First-principles data

We ran GGA-PBEsol on trigonal MgCd2Hg3S6 (space group P3m1) and found that its electron effective mass m* is 0.06 mₑ.
When Sr2FeSb2O8 (space group C2/m) is calculated with PBE+U, the largest local magnetic moment (spin contribution) is 3.750 Bohr magnetons.
When cubic Ba3SrTe4 (space group Pm-3m) (+2% uniaxial strain parallel to [110]) is calculated with GGA-PBEsol, the volumetric mass density is 5.138 g/cc, the average nearest-neighbor distance is 3.430 Å, the min. Ba–1NN distance is 3.430 Å, the maximum distance from Ba to its first-shell neighbors is 3.450 Å and the average lateral strain is -0.623 %.
When CdHgSe2 (space group P3m1) (-0.75% uniaxial strain along [1-100]) is calculated with GGA-PBE (remark: without LO-TO splitting), the highest phonon wavenumber at q = 0 (without LO–TO splitting) is 169 cm^-1.
When GeSi4C (space group Imm2) (+2% uniaxial strain along [001]) is calculated with PET-OMat-S (machine-learned potential), the volume per atom is 17.4 A^3/atom.
We ran r²SCAN on monoclinic NaVPO5 (space group C2/c) (AFM, alternating (001) planes) and found that its net magnetization is 0.00 μB/atom.
When L12 Fe3Pt (space group Pm-3m) (+2.4% biaxial strain in the (001) plane) is calculated with GGA-PBE, the DOS within ~0.2 eV of E_F is 1.083 states/eV per atom, the Fermi velocity averaged over the Fermi surface is 3.153 10⁵ m/s, the spin polarization ratio near the Fermi energy is -52.89 % and the largest local magnetic moment (spin contribution) is 2.728 Bohr magnetons. When unstrained Fe3Pt (ordered fcc, Pm-3m) is measured, the ordered moment is 2.7 μB (for Fe).
When rock-salt CaO (space group Fm-3m) (+3% biaxial strain in the (001) plane, other dimensions held) is calculated with PBEsol+D4, the calculated energy band gap is 3.46 eV. When unstrained CaO (Fm-3m) is measured, the band gap is 7.0 eV.
We ran PBE+U on triclinic NaFeGe3O8 (space group P-1) and found that its largest local magnetic moment (spin contribution) is 4.260 Bohr magnetons.
We ran GGA-PBE on vacancy-ordered double perovskite Rb2TeCl6 (space group Fm-3m) and found that its volume per atom is 32.2 A^3/atom. Experimentally, it has a volume of 29.66 Å³/atom (diffraction).
We ran GGA-PBE on tetragonal Pt6FeNi7 (space group P4/mmm) (lattice parameters set to Mn6FeNi7 values) and found that its DOS within ~0.4 eV of E_F is 1.375 states/eV per atom, its spin polarization ratio near the Fermi energy is -7.89 % and its largest local magnetic moment (spin contribution) is 2.766 Bohr magnetons.
When cubic PtCuIn (space group F-43m) is calculated with r²SCAN, the volume per atom is 17.6 A^3/atom.
We ran GGA-PBEsol on w-BN (space group P63mc) (+1.5% uniaxial strain parallel to [11-20]) and found that its average lateral strain is -0.146 %.
We ran GGA-PBE on orthorhombic GeSiO4 (space group Pmma) and found that its volume per atom is 19.2 A^3/atom.
We ran GGA-PBEsol on orthorhombic W2GeSiO8 (space group Cmmm) and found that its calculated energy band gap is 0.00 eV.
When tetragonal MnCoPd3Cu3 (space group P-4m2) is calculated with SevenNet-l3i5 (machine-learned potential), the Voigt–Reuss–Hill shear modulus is 44.77 GPa, the Young's modulus (Voigt–Reuss–Hill average) is 121.8 GPa, the C11 is 180.0 GPa, the C12 is 127.1 GPa, the C13 is 127.2 GPa and the C33 is 186.4 GPa.
We ran SevenNet-l3i5 (machine-learned potential) on tetragonal AlRhCu2 (space group P4/mmm) and found that its lowest optical phonon frequency at Γ (imaginary shown as negative) is 141.7 cm^-1.
When monoclinic Sn2Ge2Se3Te (space group Pm) (-0.8% uniaxial strain parallel to [010]) is calculated with rev-vdW-DF2 (remark: doubtful: the gap is so narrow that the bands may be inverted), the electron effective mass m* is 0.29 mₑ.
When tetragonal SrZrO3 (space group P4mm) (P = 5 GPa) is calculated with GGA-PBEsol, the volume per atom is 13.7 A^3/atom. Measurements on SrZrO3 (Pnma) at ambient pressure find a volume of 13.79 Å³/atom (diffraction).
When SnGe2O6 (space group C2) (P1 order with 33% unlike pairs) is calculated with MACE-MPA-0 (machine-learned potential), the E − E(C2 order, 67% unlike pairs) is 10.66 meV per atom.
When hexagonal Ag2O (space group P-3m1) (-2% uniaxial strain parallel to [11-20]) is calculated with PBE+D4, the total DOS at the Fermi energy is 0.689 states/eV per atom, the Fermi velocity averaged over the Fermi surface is 3.606 10⁵ m/s, the strain energy is 1.000 meV per atom and the uniaxial stress (tension positive) is -1.135 GPa.
When tetragonal Sr2AuCrO4 (space group P4/mmm) is calculated with r²SCAN (remark: not the ground state), the net magnetization is 0.50 μB/atom.
We ran GGA-PBE on MoCoCu2 (space group Amm2) (+2% uniaxial strain along [100]) and found that its unit-cell parameter a is 4.380 Å, its cell parameter along the b axis is 5.123 Å, its length of lattice vector c is 9.090 Å, its volumetric mass density is 9.183 g/cc, its average nearest-neighbor distance is 2.531 Å and its min. Co–1NN distance is 2.562 Å.
When trigonal Te (space group P3121) ((0001) biaxial strain, ε = -0.75%) is calculated with PBEsol+D3, the volume per atom is 31.4 A^3/atom. Experiment gives unstrained Te (P3121) a volume of 34.00 Å³/atom (diffraction).
When tetragonal Ga2PAs (space group P-4m2) is calculated with GGA-PBEsol, the volume per atom is 21.3 A^3/atom.
When monoclinic PtCo3SiGe3 (space group Pm) is calculated with MACE-MPA-0 (machine-learned potential), the volume per atom is 13.7 A^3/atom.
When hexagonal NbWSi (space group P-62m) is calculated with revPBE+SOC, the DOS within ~0.2 eV of E_F is 0.378 states/eV per atom.
When orthorhombic Pb3SnTi2O9 (space group Pmm2) ((010) biaxial strain, ε = +2.4%) is calculated with PET-OMat-S (machine-learned potential), the volume per atom is 15.0 A^3/atom.
We ran vdW-DF-cx on a sheet of Mg2FeO6 (remark: doubtful: the run may have ended in a false, metastable or unconverged electronic or spin state) and found that its net magnetization is 0.24 μB/atom.
When monoclinic Sn2OF2 (space group C2/m) (ε_biax = +1% in the (001) plane, all other strains zero) is calculated with LDA (remark: doubtful: the k-points may have missed a band edge, or a crossing of bands), the calculated energy band gap is 2.48 eV.
We ran GGA-PBEsol on rhombohedral Pb2TeS (space group R-3m) and found that its volumetric mass density is 8.128 g/cc, its average nearest-neighbor distance is 3.033 Å, its unit-cell parameter a is 4.363 Å, its length of lattice vector c is 21.34 Å and its mean distance between the lead site and the 6 closest atoms is 3.087 Å.
When cubic Mn3NCl3 (space group Pm-3m) (lattice parameters set to Mg3NCl3 values) is calculated with GGA-PBEsol, the DOS within ~0.2 eV of E_F is 0.322 states/eV per atom, the spin polarization ratio near the Fermi energy is 4.71 % and the largest local magnetic moment (spin contribution) is 4.085 Bohr magnetons.